{"compound": "YTh3As4", "space_group": "Pm-3m", "method": "DFT (r2SCAN)", "bulk modulus B0 [GPa]": 101}
{"compound": "PtAsP", "space_group": "P213", "method": "hybrid DFT (HSE06)", "theoretical direct band gap [eV]": 1.79, "theoretical E_gap with SO coupling [eV]": 1.11}
{"compound": "Ti4AlC3", "space_group": "P63/mmc", "method": "DFT (r2SCAN)", "ΔEf [eV per atom]": -0.9}
{"compound": "ScGa", "space_group": "Cmcm", "method": "DFT (r2SCAN)", "V/N [Å³/atom]": 20, "lab value": "volume 19.98 Å³/atom (diffraction)"}
{"compound": "(NH4)2(HSO4)(H2PO4)", "space_group": "P21", "method": "derived from diffusion Monte Carlo on cohesion (with LDA's fixed nodes) and from the RPA on formation and cohesion (on r2SCAN's orbitals)", "amount by which the random phase approximation underestimates the cohesive energy [eV per atom]": 0.21}
{"compound": "Ba2MgFe2B2P4O18", "space_group": "P1", "method": "r2SCAN+U", "highest magnetic moment on any atom [μB]": 3.40, "volume magnetization μ0M [T]": 0.00, "energy gain of the FM state over the most stable alternative spin configuration [meV per magnetic atom]": -6}
{"compound": "ScNi5", "space_group": "P6/mmm", "method": "DFT (r2SCAN)", "ΔEf [eV per atom]": -0.3}
{"compound": "ordered Hf0.25Zr0.75O2", "space_group": "I-42m", "method": "DFT (r2SCAN)", "total magnetic moment per atom [μB/atom]": 0.0}